First-principles data

Crystal  Symmetry  Case  Theory  Remark  Compression modulus [GPa]  lab value
hcp Ag  P63/mmc  -  EAM (force field)  -  105  Ag (Fm-3m): bulk modulus 104 GPa (single crystal, 300 K, ultrasonic pulse-echo)
monoclinic Al7P4As3  Cm  -  GFN1-xTB (tight binding)  -  69  -
hexagonal GaAs (gallium arsenide)  P6_3mc  on the lattice of InAs  RPBE  -  17  unstrained GaAs (F-43m): bulk modulus 75.5 GPa
tetragonal AgMo3  P4/mmm  -  PET-MAD-S 1.6 (machine-learned potential)  doubtful: it relaxed to a cell whose proportions differ from the given one's by over 8%  154  -
CsCl-type AlRu  -  -  MACE-MPA-0 (machine-learned potential)  -  190  bulk modulus 208 GPa
tetragonal SrAl2ZrO6  P4/mmm  -  PBEsol  -  206  -
monoclinic CuZn5O6  Cm  -  MACE-MPA-0 (machine-learned potential)  -  127  -
orthorhombic IrNiSi2  Pmn2_1  -  SevenNet-0 (machine-learned potential)  doubtful: it relaxed to a cell whose proportions differ from the given one's by over 8%  168  -
tetragonal HfZrN2  P4/mmm  -  SevenNet-l3i5 (machine-learned potential)  -  255  -
monoclinic Fe3Co2Pd5  C2/m  -  SevenNet-l3i5 (machine-learned potential)  -  171  -
tetragonal TiNb3Co8  P-4m2  -  MACE-MPA-0 (machine-learned potential)  -  217  -
Co3Ni3PdZn  P4mm  -  MACE-MPA-0 (machine-learned potential)  -  190  -
monoclinic Si3Se2O4  C2  -  MACE-MPA-0 (machine-learned potential)  -  69  -
TiSnS4  P3m1  -  SevenNet-0+D3(BJ) (machine-learned potential)  -  38  -
tetragonal CrVCN  P4/mmm  -  MACE-MPA-0 (machine-learned potential)  -  282  -
orthorhombic PbZn4Se5  Imm2  -  MACE-MPA-0 (machine-learned potential)  -  46  -
Zn3Ag5  Pm  -  SevenNet-0 (machine-learned potential)  -  83  -
InPS4  I-4  -  PBE  -  16  -
cubic ScNi3  Pm-3m  on the lattice of ScPt3  PBEsol  -  46  -
NaInBr4  P3m1  -  PBE+D3(BJ)  -  27  -
Fe4GeSi3  R3  -  PET-OMat-S (machine-learned potential)  -  197  -
cubic Y2CaSe4  Fd-3m  -  PBE  -  48  -
AuVO2  R-3m  -  MACE-MPA-0 (machine-learned potential)  -  46  -
cubic BePr3PS4  P-43m  -  PET-OMat-S (machine-learned potential)  -  68  -
CoCu3Al3  R3m  -  MACE-MPA-0 (machine-learned potential)  -  114  -
orthorhombic TaVN2  Pmm2  -  MACE-MPA-0 (machine-learned potential)  -  314  -
orthorhombic CaI2 (calcium iodide)  Pnnm  -  PBEsol  -  19  -
tetragonal InAlP2  P-4m2  -  PBE  -  71  -
tetragonal Ti5CN4  I4/m  -  MACE-MPA-0 (machine-learned potential)  -  273  -
monoclinic Sc2InBN4  P2/m  -  PBEsol  -  110  -
monoclinic CuGaSSe  Cc  -  PET-OMat-S (machine-learned potential)  -  67  -
monoclinic Sc2InAlN4  P2/m  -  SevenNet-l3i5 (machine-learned potential)  -  185  -